SnGe5Si2 [Cm, no. 8] by GFN1-xTB (tight binding) -> atomic volume 24.5 Å³/atom
Al2PAs [P3m1, no. 156], under an applied pressure of 0.5 GPa by PBE -> atomic volume 22.0 Å³/atom
ZnCdCl4 [C2/m, no. 12], -1.2% equibiaxial strain in (100) by PBE+D3(BJ) -> atomic volume 22.8 Å³/atom
hafnium carbide [P63/mmc, no. 194] by PBE -> atomic volume 14.9 Å³/atom
CsRbFe4As4 [Cmmm], -2.4% biaxial strain in the (100) plane by PET-OMat-S (machine-learned potential) -> atomic volume 21.0 Å³/atom
TaPb2ScS6 [Fm-3m, no. 225] by PBE -> atomic volume 23.6 Å³/atom
CdSnSSe [R3m, no. 160] by PBE -> atomic volume 24.5 Å³/atom
GaInS2 [Pmn21, no. 31] by r2SCAN (remark: doubtful: it relaxed to a cell whose proportions differ from the given one's by over 8%) -> atomic volume 23.1 Å³/atom
ZnB4Ge [Pmmm, no. 47], under an applied pressure of 9 GPa by PET-OMat-S (machine-learned potential) -> atomic volume 9.2 Å³/atom
PtNi [P-6m2, no. 187], +2.4% uniaxial deformation along [0001] by PET-OMat-S (machine-learned potential) -> atomic volume 13.7 Å³/atom
fcc cobalt by PBE -> atomic volume 11.0 Å³/atom; vs measured: volume = 11.13 Å³/atom (diffraction)
Nb2SnNiO8 [C2/m, no. 12], +0.5% equibiaxial strain in (001) by PBE -> atomic volume 14.1 Å³/atom
lanthanum aluminate [R-3, no. 148] by SevenNet-0 (machine-learned potential) -> atomic volume 12.7 Å³/atom; vs measured: LaAlO3 (Pm-3m): volume = 11.11 Å³/atom (diffraction)
Al4PAs3 [Amm2, no. 38] by GFN1-xTB (tight binding) -> atomic volume 21.5 Å³/atom
Ge3Si2 [R3m, no. 160] by SevenNet-l3i5 (machine-learned potential) -> atomic volume 22.3 Å³/atom
K2S2O4ClF [Pm] by PBEsol -> atomic volume 20.2 Å³/atom
CaVAsO6 [Cm] by vdW-DF -> atomic volume 15.0 Å³/atom
titanium dioxide [Fd-3m, no. 227], +3% equibiaxial strain in (001) by PBEsol -> atomic volume 24.4 Å³/atom; vs measured: unstrained TiO2 (P42/mnm): volume = 10.41 Å³/atom (diffraction)
GaAgK2H6 [Fm-3m, no. 225], under an applied pressure of 3 GPa by PBEsol -> atomic volume 11.1 Å³/atom
Hg5Se2Te3 [Cm, no. 8] by PET-OMAD-S (machine-learned potential) -> atomic volume 32.2 Å³/atom
Fe13Mn3 [P4/mmm], +0.75% biaxial strain in the (001) plane by PBEsol -> atomic volume 10.8 Å³/atom
PtIrMn6 [P-6m2, no. 187], +0.5% equibiaxial strain in (0001) by PET-OMat-S (machine-learned potential) -> atomic volume 11.8 Å³/atom
SnSb2Te4 [I-4m2] by PET-OMAD-S (machine-learned potential) -> atomic volume 32.2 Å³/atom; vs measured: SnSb2Te4 (R-3m): volume = 31.94 Å³/atom (diffraction)
InLiPCl [R3m, no. 160], under an applied pressure of 2 GPa by PBE+D3(BJ) -> atomic volume 20.3 Å³/atom
NbTaP2 [Imm2, no. 44], +3% uniaxial deformation along [010] by LDA -> atomic volume 15.5 Å³/atom
B32 GaLi by PET-OMat-S (machine-learned potential) -> atomic volume 15.1 Å³/atom; vs measured: volume = 14.54 Å³/atom (diffraction)
ZrNbO4 [P-4m2, no. 115] by optB86b-vdW -> atomic volume 10.9 Å³/atom
WNbS2Se2 [Pm, no. 6] by PBE+D3(BJ) -> atomic volume 19.2 Å³/atom
Y2Al3BN6 [Cm] by PET-MAD-S 1.6 (machine-learned potential) -> atomic volume 12.2 Å³/atom
CoFe2Mn [R-3m, no. 166] by PBE (remark: doubtful) -> atomic volume 11.0 Å³/atom
Sn2Ni2ZrHf [R3m, no. 160], -1% uniaxial deformation along [0001] by LDA -> atomic volume 17.8 Å³/atom
Fe2KF5 [C2/c, no. 15] by PBE+U -> atomic volume 15.9 Å³/atom